Simulation summary

CuBiS2 (R-3m) by r²SCAN+D4 (remark: without LO-TO splitting) → top zone-centre optical mode 426 cm-1
Ni2S (Cmcm, no. 63), in the unit cell of Ni2Se by rVV10 (remark: without LO-TO splitting) → top zone-centre optical mode 334 cm-1
Ga3BSb4 (P-4m2, no. 115) by LDA (remark: without LO-TO splitting) → top zone-centre optical mode 486 cm-1
IrV2C (R3m, no. 160), under uniaxial strain of +0.5% in the [11-20] direction by PBEsol (remark: without LO-TO splitting) → top zone-centre optical mode 757 cm-1
NiFeZrSi2 (I-4m2, no. 119) by HSE06 (remark: without LO-TO splitting) → top zone-centre optical mode 517 cm-1
WRu2Cu (Cmcm) by PBEsol (remark: without LO-TO splitting) → top zone-centre optical mode 257 cm-1
uzonite (tetraarsenic pentasulfide), pressurized to 2 GPa by r²SCAN+D3(BJ) (remark: without LO-TO splitting) → top zone-centre optical mode 388 cm-1
Zn4Hg2TeSSe4 (C2, no. 5), +2.4% [100]/[010] shear strain by r2SCAN (remark: without LO-TO splitting) → top zone-centre optical mode 289 cm-1
Al6CdZn2W3 (Fmmm, no. 69) by PET-OMAD-S (machine-learned potential) (remark: without LO-TO splitting) → top zone-centre optical mode 385 cm-1
CaNiZnAl2 (I4mm) by HISS (remark: without LO-TO splitting) → top zone-centre optical mode 316 cm-1
Al4Cu2PtIr (P3m1, no. 156) by PBEsol (remark: without LO-TO splitting) → top zone-centre optical mode 376 cm-1
La4Mg3Ga (R-3m), at 1 GPa by r2SCAN (remark: without LO-TO splitting) → top zone-centre optical mode 212 cm-1
Ba2Zn2SiPb (P-6m2, no. 187), +2.25% [1-100]/[11-20] shear strain by HSE06 (remark: without LO-TO splitting) → top zone-centre optical mode 225 cm-1
TaPd5 (Cmmm), +0.8% biaxial strain in the (010) plane by r2SCAN (remark: without LO-TO splitting) → top zone-centre optical mode 211 cm-1
AlIn4PSb4 (R3m, no. 160), in the unit cell of Ga4AlPSb4 by r2SCAN (remark: without LO-TO splitting) → top zone-centre optical mode 374 cm-1
MoLuO4Cl (P-1, no. 2) by PBEsol (remark: without LO-TO splitting) → top zone-centre optical mode 953 cm-1
HgAcO6I (P312, no. 149), (10-10) biaxial strain, ε_∥ = +3%, ε_⊥ = 0 by r2SCAN (remark: without LO-TO splitting) → top zone-centre optical mode 673 cm-1
Ga2At3 (I41/amd, no. 141), +0.75% biaxial strain parallel to (110) by r2SCAN (remark: without LO-TO splitting) → top zone-centre optical mode 106 cm-1
Na2KCsTe2 (P4mm, no. 99), -1.2% biaxial strain parallel to (110) by HSE06 (remark: without LO-TO splitting) → top zone-centre optical mode 179 cm-1
CuAgAu2 (Cmmm, no. 65) by PBEsol (remark: without LO-TO splitting) → top zone-centre optical mode 206 cm-1
Ag2KPTe4 (I-42m, no. 121) by PET-OMat-S+D3(BJ) (machine-learned potential) (remark: doubtful: it relaxed to a cell whose proportions differ from the given one's by over 8%; without LO-TO splitting) → top zone-centre optical mode 325 cm-1
CuMg (P4/mmm, no. 123), in the unit cell of MgNi by PBEsol (remark: without LO-TO splitting) → top zone-centre optical mode 294 cm-1
lutetium sulfide (Pnma, no. 62) by HSE06+D3(BJ) (remark: without LO-TO splitting) → top zone-centre optical mode 368 cm-1; vs experiment: Lu2S3 (R-3c): highest zone-centre phonon 312 cm⁻¹ (doped, highest Raman peak)
GaIn4PAs4 (Imm2, no. 44) by PBEsol (remark: without LO-TO splitting) → top zone-centre optical mode 311 cm-1
MgV2S6 (C2/m) by r2SCAN (remark: without LO-TO splitting) → top zone-centre optical mode 544 cm-1
YGaK2O4 (P2/m, no. 10) by MACE-MPA-0 (machine-learned potential) (remark: without LO-TO splitting) → top zone-centre optical mode 519 cm-1
Rb2Zn2PAs (P-6m2) by PET-OMat-S (machine-learned potential) (remark: without LO-TO splitting) → top zone-centre optical mode 263 cm-1
Ru5Ti (Cmmm, no. 65) by PET-OMat-S (machine-learned potential) (remark: without LO-TO splitting) → top zone-centre optical mode 239 cm-1
CdPb3Se4 (R-3m, no. 166) by r2SCAN (remark: without LO-TO splitting) → top zone-centre optical mode 156 cm-1
IrCsTe2 (R-3m, no. 166) by SevenNet-l3i5 (machine-learned potential) (remark: without LO-TO splitting) → top zone-centre optical mode 155 cm-1
Ga2Cu2Se3Te (C2, no. 5), +3.6% [100]/[010] shear strain by SevenNet-l3i5 (machine-learned potential) (remark: without LO-TO splitting) → top zone-centre optical mode 226 cm-1
SnCsH (Ama2, no. 40), +0.75% [010]/[100] shear strain by PET-MAD-S 1.6 (machine-learned potential) (remark: without LO-TO splitting) → top zone-centre optical mode 1593 cm-1